Calculated properties

[optB88-vdW] Mg2GaSbN4 (Pmn21), Au substituting for Mg, 1 in 8: total magnetic moment per cell = 0.999 Bohr magnetons, maximum local spin moment = 0.292 Bohr magnetons
[DFT (PBEsol)] LaRhGe2 (Cmcm), (001) surface, 8.7 Å film: electron work function = 4.0 eV
[DFT (PBEsol)] lanthanum yttrium tin oxide (La2Y2Sn2O) (I4/mmm), neutral tin antisite on the yttrium site, pure-element reservoirs, 35-atom supercell: ΔE_f = 2.0 eV
[HISS] magnesium zinc telluride (MgZn2Te3) (Cmc21): calculated min. direct gap = 2.766 eV
[HSE06+D3(BJ)] β-gallium selenide (P63/mmc), substitutional cobalt impurity at the selenium site, sublattice concentration 1/16 (remark: doubtful: the moment doesn't fit the electron count, so bands are partly filled on this k-mesh): calculated largest energy gap near the Fermi level = 0.539 eV, calculated HOMO-LUMO energy gap ΔE_HL = 0.000 eV, total magnetic moment per cell = 1.5 Bohr magnetons, maximum local spin moment = 1.909 Bohr magnetons [experiment: undoped GaSe (P63/mmc): band gap = 2.0 eV]
[r2SCAN meta-GGA] intermetallic CaPd6In6 (C2/m), neutral indium antisite on the palladium site (site 1 of 2), pure-element reservoirs, 26-atom supercell: ΔE_f = 0.7 eV
[SevenNet-l3i5 (machine-learned potential)] CsNa2F3 (Immm): VRH shear modulus G = 15.76 GPa, E_VRH = 40.13 GPa, VRH Poisson's ratio = 0.273, isotropic aggregate V_P = 3.765 km s⁻¹, polycrystalline shear wave velocity = 2.104 km s⁻¹, θ_D from elastic constants = 264.4 K
[HISS+SOC] TeAsI (P21/m), nanosheet, 3-layer stack: calculated min. direct gap = 1.440 eV
[DFT (PBEsol)] intermetallic Fe2Pt2Cu5Ni (Pm): formation enthalpy = 0.0 eV atom⁻¹
[r2SCAN meta-GGA] CoGeTe (Pbca): a-axis lattice constant = 6.168 Å, b lattice parameter = 6.210 Å, unit-cell edge length c = 11.13 Å [experiment: a = 6.193, b = 6.233, c = 11.129 Å (cell quoted from ICSD 419780, on the paper's own axes)]
[HISS] intermetallic Sr2Ir2Sn (C2/c), (100) slab, thickness t = 9.9 Å: calculated bandgap energy = 0.0 eV
[r2SCAN meta-GGA] ZrS (I41md), Mo substituting for Zr, 1 in 18: substitution energy = 3.6 eV
[HSE06 hybrid DFT] Hg5S2Se2Te (I-4m2), (100) slab, thickness t = 8.7 Å: calculated min. direct gap = 1.165 eV
[r2SCAN meta-GGA] Cd4Hg3Se3Te4 (Cm), neutral vacancy on the cadmium sublattice (site 3 of 4), 42-atom supercell: average nearest-neighbor outward relaxation at the defect site = -0.072 Å, maximum displacement of a host atom from its unrelaxed position = 0.231 Å
[r2SCAN+rVV10] niobium nickel germanide (NbNiGe) (Pnma), (100) slab, thickness t = 9.4 Å: electron work function = 4.9 eV
[HISS] LaIr2GaGe (P4/nmm), neutral Ga interstitial, 30-atom cell: electronic density of states near the Fermi level (within about 0.4 eV) = 0.318 states/eV per atom
[r2SCAN meta-GGA] sodium strontium lanthanum bromide (NaSrLaBr6) (P3), neutral native sodium interstitial, 27-atom supercell: total magnetic moment per cell = 1 Bohr magnetons, maximum local spin moment = 0.289 Bohr magnetons
[r2SCAN meta-GGA] Hf4Ti2SiGe3 (Amm2): calculated density = 9.906 g/cc, ⟨d_NN⟩ = 2.625 Å, a-axis lattice constant = 3.738 Å, b lattice parameter = 9.742 Å, unit-cell edge length c = 9.720 Å, average nearest-neighbor distance around Si (CN = 9) = 2.704 Å
[TM] intermetallic Au5Cu2 (C2/c), (001) slab, thickness t = 10.9 Å (remark: doubtful: it includes the strain energy of another functional's geometry): specific surface energy = 1.5 J m-2
[DFT-LDA] KBiSTe (R3m) (remark: doubtful: it includes the strain energy of another functional's geometry): formation enthalpy = -0.8 eV atom⁻¹
[B3LYP] ordered Sn0.125Ge0.25Si0.625 (I-42m): median photon energy of the optical transitions = 4.905 eV
[r2SCAN+rVV10] niobium cobalt telluride (NbCoTe2) (P3m1), neutral vacancy on the niobium sublattice, 36-atom supercell: average nearest-neighbor outward relaxation at the defect site = 0.029 Å, maximum displacement of a host atom from its unrelaxed position = 0.089 Å
[r2SCAN+rVV10] LaCo2P2 (P4/nmm), (100) surface, 8.0 Å film (remark: doubtful): electronic density of states near the Fermi level (within about 0.2 eV) = 0.520 states/eV per atom, maximum local spin moment = 1.287 Bohr magnetons
[r2SCAN meta-GGA] CoMoAs2 (P63/mmc): formation enthalpy = -0.3 eV atom⁻¹
[DFT (PBEsol)] intermetallic V2Ru3Ir3 (P-6m2): electronic density of states near the Fermi level (within about 0.4 eV) = 1.047 states/eV per atom
[PET-OMAD-S (machine-learned potential)] Ga4Al2AsSb5 (Cm): volume = 28 Å³ per atom
[r2SCAN meta-GGA] ordered ZrIn0.5Al0.5 (I4/mmm), (100) slab, thickness t = 8.6 Å: electronic density of states near the Fermi level (within about 0.2 eV) = 0.893 states/eV per atom
[r2SCAN meta-GGA] intermetallic InNiBi (F-43m), (110) slab, thickness t = 4.5 Å: electron work function = 4.1 eV
[r2SCAN+D4] C3N2H4I (C2/m), nanosheet, 2-layer stack: cleavage energy E_cl = 0.3 J m-2
[r2SCAN meta-GGA] Zr2RhNi6 (C2/m), (001) surface, 18.0 Å film: electronic density of states near the Fermi level (within about 0.2 eV) = 1.044 states/eV per atom
[DFT (PBEsol)] intermetallic ScPdSn (P-62m): electronic density of states near the Fermi level (within about 0.4 eV) = 0.423 states/eV per atom
[DFT (PBEsol)] tantalum telluride (Ta3Te4) (P63/m), (0001) slab, thickness t = 5.3 Å: specific surface energy = 0.9 J m-2